First-principles data

Task: estimate the hybrid DFT (HSE06) result for MgLa₂Y (P4mm, #99) (ε_biax = -0.8% in the (001) plane) (remark: without LO-TO splitting).
Answer: highest Γ-point phonon frequency 213 1/cm

Q: What does MACE-MPA-0+D3(BJ) (machine-learned potential) give for ordered In₀.₈Al₀.₂As₀.₄Sb₀.₆ (Cm, #8)?
A: The volume is 30.8 Å³/atom.

Task: estimate the DFT (LDA) result for HgSnSe (Cmme, #67) (ε_biax = +1% in the (001) plane).
Answer: lowest zone-center optical phonon frequency (negative if imaginary) -43.23 1/cm

Task: estimate the hybrid DFT (HSE06) result for ordered RhZn₀.₅Mg₀.₅ (P4/mmm, #123).
Answer: volume 14.0 Å³/atom

Task: estimate the DFT (PBEsol) result for ordered CaGa₂Se₁.₅S₂.₅ (Pm, #6).
Answer: transverse acoustic velocity vT in polycrystalline form 2.476 km s⁻¹ and elastic Debye temperature θD 289.8 K

Q: What does DFT (PBEsol) give for InGa₂AsSb₂ (P3m1, #156)?
A: The E_f is -0.10 eV atom⁻¹.

Task: estimate the r²SCAN+D3(BJ) result for GaB₃N₂P₂ (Imm2, #44).
Answer: E_f -0.17 eV atom⁻¹

Task: estimate the vdW-DF3-opt1 result for ordered Cs₀.₅Rb₀.₅MgAs (P4mm, #99).
Answer: E_f -0.74 eV atom⁻¹

Task: estimate the r²SCAN+rVV10 result for RbK5P2 (P3m1) (remark: doubtful: it includes the strain energy of another functional's geometry).
Answer: E_f -0.34 eV atom⁻¹

Q: What does GW (G0W0 from r²SCAN) give for InHI (Immm, #71)?
A: The calculated Eg (direct) is 2.804 eV.

Q: What does DFT (PBEsol) give for CuHg₂AlTe₄ (Cm, #8)?
A: The calculated band gap is 0.00 eV.

Q: What does DFT (PBEsol) give for Sc4Ru3Ir (Im-3m)?
A: The E_f is -0.64 eV atom⁻¹.

Q: What does DFT (PBEsol) give for Sr₃CoO₆ (C2/m, #12)?
A: The volume is 13.6 Å³/atom.

Task: estimate the PET-OMat-S (machine-learned potential) result for SbInF₆ (R3̄, #148).
Answer: compression modulus 15 GPa

Q: What does HSE06+D3 give for AgHS (Aem2, #39)?
A: The a-axis lattice constant is 4.711 Å, the cell length b is 7.570 Å, the lattice constant c is 6.420 Å, the density is 4.089 g/cm³, the average distance from each atom to its closest neighbor is 1.689 Å and the minimum first-shell distance around Ag is 2.369 Å.

Task: estimate the r²SCAN+D3(BJ) result for orthorhombic SiS₂.
Answer: lowest zone-center optical phonon frequency (negative if imaginary) 81.11 1/cm

Task: estimate the MACE-MPA-0 (machine-learned potential) result for SrHg₂Al₂ (I4/mmm, #139).
Answer: elastic modulus C44 18.63 GPa, VRH Poisson's ratio 0.349, polycrystalline longitudinal sound velocity 3.193 km s⁻¹, transverse acoustic velocity vT in polycrystalline form 1.536 km s⁻¹ and elastic Debye temperature θD 177.9 K

Measurements on unstrained SnTe (Fm-3m) find a volume of 31.11 Å³/atom (diffraction).
Q: What does PBEsol+SOC give for rock-salt SnTe (Fm-3m) (-1% biaxial strain in the (111) plane)?
A: The volume is 30.7 Å³/atom.

Q: What does DFT (r2SCAN) give for SrZn₂Al₂ (P4/mmm, #123)?
A: The DOS near EF (about ±0.2 eV) is 0.281 states/eV per atom, the direction-averaged ωp is 5.834 eV, the ab-plane unscreened plasma frequency is 6.194 eV, the c-axis Drude plasma frequency is 5.039 eV, the direction-averaged ρλ is 14.28 10⁻¹⁶ Ω m² and the product of resistivity and electron mean free path in the ab plane is 12.71 10⁻¹⁶ Ω m².

Task: estimate the DFT (r2SCAN) result for Hf₅Cr (Cmmm, #65).
Answer: E_f 0.15 eV atom⁻¹

Task: estimate the DFT (PBEsol) result for Sc₃Ir₃Co₃Al₂In (Imm2, #44).
Answer: DOS near EF (about ±0.4 eV) 0.375 states/eV per atom, VRH shear modulus G 91.56 GPa, E_VRH 234.8 GPa, highest phonon frequency at q = 0 for the cell used in the calculation 337.7 1/cm, excess enthalpy over a mechanical mixture of F4̄3m ScIrCoAl and F4̄3m ScIrCoIn 2.780 meV per atom and VRH Poisson's ratio 0.282

Q: What does PET-MAD-S 1.6+D3(BJ) (machine-learned potential) give for AlSbSiS (P3m1, #156)?
A: The E_f is -0.42 eV atom⁻¹.

Task: estimate the DFT (r2SCAN) result for ZrGa2Al (P4/mmm).
Answer: E_f -0.49 eV atom⁻¹

Task: estimate the optB88-vdW result for Ba₂TiTaO₆ (Fm3̄m, #225) (remark: doubtful: it includes the strain energy of another functional's geometry).
Answer: E_f -3.42 eV atom⁻¹

Task: estimate the r²SCAN+SOC result for InCu₃ (P6̄m2, #187).
Answer: E_f 0.24 eV atom⁻¹

Task: estimate the HISS result for VNi5 (P-1).
Answer: DOS near EF (about ±0.4 eV) 0.521 states/eV per atom

Task: estimate the modified Tersoff (force field) result for hexagonal diamond Si (uniaxial [0001] strain of +1%, laterally clamped).
Answer: energy relative to the unstrained structure 1.246 meV per atom and uniaxial stress (tension positive) 1.982 GPa

Task: estimate the DFT (r2SCAN) result for emplectite CuBiS₂.
Answer: maximum distance from Bi to its first-shell neighbors 2.674 Å

Task: estimate the rVV10 result for Bi₂S₂Se (R3̄m, #166) (+1.6% axial strain in the [11̄00] direction).
Answer: lowest zone-center optical phonon frequency (negative if imaginary) 40.70 1/cm

Q: What does SCAN give for BaZrN₂ (I4̄2d, #122)?
A: The volume is 19.4 Å³/atom.

Q: What does HSE06+D3 give for AlTe (P-3m1)?
A: The lowest zone-center optical phonon frequency (negative if imaginary) is 49.92 1/cm.

Task: estimate the WC result for ordered Sr₀.₅Ca₀.₅F (R3̄m, #166) (remark: doubtful).
Answer: ⟨vF⟩ 2.742 10⁵ m/s